Computed values

| Formula | Symmetry | System | Theory | Remark | Result | observed |
|---|---|---|---|---|---|---|
| Ag9Cu (110) | P4/m | 13.5 Å thick film | DFT-HSE06 | doubtful: it includes the strain energy of another functional's geometry | surface energy 0.98 J/m^2 | - |
| CoCuAl (100) | P2_1/m | 7.7 Å thick film | DFT-HSE06 | doubtful: it includes the strain energy of another functional's geometry | surface energy 1.78 J/m^2 | - |
| MgWPd6 | P4/mmm | neutral Mg vacancy, 32-atom cell, from the pure elements | PET-OMAD-S (machine-learned potential) | - | energy of formation 3.09 eV | - |
| SrAu2SiSe4 | I222 | (010) surface, 11.6 Å film | DFT-r2SCAN | - | ionization energy 5.42 eV | - |
| MgSnP | R-3m | - | DFT-r2SCAN | - | cell length a 4.465 Å; cell parameter along the c axis 27.49 Å; D_calc 3.652 g/cm3; mean NN distance 2.545 Å; separation of the closest pair of atoms 2.512 Å | - |
| V2ZnN | P6_3/mmc | - | DFT-HSE06 | doubtful: it includes the strain energy of another functional's geometry | heat of formation -0.71 eV atom⁻¹ | - |
| NbIrIn | P-62m | - | DFT-r2SCAN | - | DOS near EF (about ±0.2 eV) 0.405 states/eV per atom | - |
| cesium dibromoiodide (11-20) | R-3m | 6.4 Å thick film | r²SCAN+SOC | doubtful: it includes the strain energy of another functional's geometry | surface energy 0.07 J/m^2 | - |
| WSSe | Pnnm | Se_{W}^{0} defect, 24-atom supercell | HSE06+D3(BJ) | - | calculated largest energy gap near the Fermi level 0.529 eV; calculated gap between the highest occupied and lowest unoccupied levels 0.332 eV | WSSe (P3m1): optical gap = 1.84 eV (film, 1 layer, photoluminescence band centre) |
| MgRuGa | Amm2 | (100) surface, 10.5 Å film | r²SCAN+SOC | doubtful: it includes the strain energy of another functional's geometry | surface energy 1.38 J/m^2 | - |
| LaH2Cl | - | v_{La}^{0} defect in a sheet, 72-atom supercell, referenced to the pure elements | DFT-HSE06 | doubtful: it includes the strain energy of another functional's geometry | energy of formation 9.53 eV | - |
| Nb5Ga3 (101) | I4/mcm | 4.5 Å thick film | DFT-r2SCAN | - | DOS near EF (about ±0.2 eV) 0.771 states/eV per atom | - |
| PdRh2S4 | I4_1/amd | Rh_{S}^{0} defect, 28-atom supercell, referenced to the pure elements | DFT-PBEsol | - | energy of formation 3.53 eV | - |
| sigma-Ni2P2O7 | P21/c | (010) surface, 9.8 Å film | r²SCAN+rVV10 | not the ground state | electron affinity 5.01 eV | - |
| Sc3CoZn2 (110) | P4/mmm | 4.5 Å thick film | DFT-HSE06 | doubtful: it includes the strain energy of another functional's geometry | surface energy 1.54 J/m^2 | - |
| ScZrCu4Ga2 (11-20) | P-6m2 | 6.2 Å thick film | BEEF-vdW | - | calculated band gap 0.00 eV | - |
| BaSi7P10 | P1 | Te_{P} defect (site 3 of 10), 1 out of 20 | PBEsol+D3(BJ) | doubtful: it includes the strain energy of another functional's geometry | substitutional energy 1.08 eV | - |
| KInTe2 | I4/mcm | Te_{In}^{0} defect, 32-atom supercell | DFT-PBEsol | - | net μ_spin per cell 0.987 μ_B; largest on-site spin moment 0.250 μ_B | - |
| AgCu4In | F-43m | Ag_{Cu}^{0} defect, 24-atom supercell | DFT-PBEsol | - | DOS near EF (about ±0.4 eV) 0.344 states/eV per atom | - |
| ordered MoS0.25SeTe0.75 | Cm | S_{Mo}^{0} defect (next to 2 Se and 4 Te), 24-atom supercell, referenced to the pure elements | DFT-HSE06 | doubtful: it includes the strain energy of another functional's geometry | energy of formation 4.39 eV | - |
| beta-Sr2SiO4 | P21/c | Be substituting for Si, 1 in 4 | DFT-PBEsol | - | net μ_spin per cell 2 μ_B; largest on-site spin moment 0.447 μ_B | - |
| KHTe | P1 | I substituting for Te (6-fold site), 1 in 12 | DFT-PBEsol | doubtful: a label or description may not fit the structure that was computed | average distance from the dopant atom to the nearest neighboring atom 3.220 Å | - |
| Na2LaO6I | R-3 | - | DFT-HSE06 | - | cell length a 5.816 Å; cell parameter along the c axis 14.12 Å | - |
| thortveitite-type manganese pyrophosphate | - | Bi_{Mn} defect, 1 out of 8 | optB86b-vdW | not the ground state; doubtful: it includes the strain energy of another functional's geometry | substitutional energy 2.20 eV | - |
| PdAu4In | - | (100)-oriented film, approximately 9 Å thick, indexed in the ordered unit cell, with Cu on the outermost Au sites | DFT-PBEsol | - | mean NN distance 2.553 Å; vertical height h between the lowest and highest atoms 6.385 Å; nearest-neighbor distance between a substituted site and the rest of the film 2.526 Å | - |
| A15 W3Si | - | Zn_{Si} defect, 1 out of 8 | DFT-PBEsol | - | DOS near EF (about ±0.4 eV) 0.427 states/eV per atom | - |
| monoclinic aluminum niobate (110) | - | 3.6 Å thick film | mTASK | - | ionization energy 7.36 eV | - |
| CaMnF6 | R-3 | Sn_{Ca} defect, 1 out of 4 | DFT-r2SCAN | - | net μ_spin per cell 14 μ_B; largest on-site spin moment 3.138 μ_B | - |
| TaIrSi | P2_1/m | - | DFT-PBEsol | - | DOS near EF (about ±0.4 eV) 0.401 states/eV per atom | - |
| Ag3BiO4 | P-43n | - | HSEsol | - | calculated band gap 0.00 eV | - |
| CaY2Ag6 (10-10) | P6/mmm | 14.0 Å thick film | DFT-HSE06 | - | work function φ 3.73 eV | - |
| AlBiO4 (100) | Cmmm | 13.0 Å thick film | vdW-DF3-opt2 | - | work function φ 7.32 eV | - |